Computed values

Calculations on TiPbCSe (P3m1) with LDA yield a volume of 19.7 Å³/atom.

Calculations on GaN (gallium nitride) (+1% strain applied along the [0001] axis) with PBE yield a volume of 12.0 Å³/atom. As measured, unstrained GaN (P63mc) has a volume of 11.52 Å³/atom (diffraction).

With PBE, we obtain for ordered Sn1.5Ge0.5C (I-4m2) a volume of 20.3 Å³/atom.

Calculations on Hf5CN4 (I4/mmm) (-4.5% strain applied along the [110] axis) with PET-OMat-S (machine-learned potential) yield a volume of 11.5 Å³/atom.

Calculations on NbVO4 (P-4m2) with SCAN yield a volume of 10.0 Å³/atom.

With LDA, we obtain for L11 NiCu (R-3m) a volume of 10.3 Å³/atom.

Calculations on TlGaS2 (thallium gallium disulfide) (P-6m2) with PBE+D3(BJ) yield a volume of 24.5 Å³/atom.

Calculations on W3Mo3Co7 (R3m) with EAM (force field) yield a volume of 13.6 Å³/atom.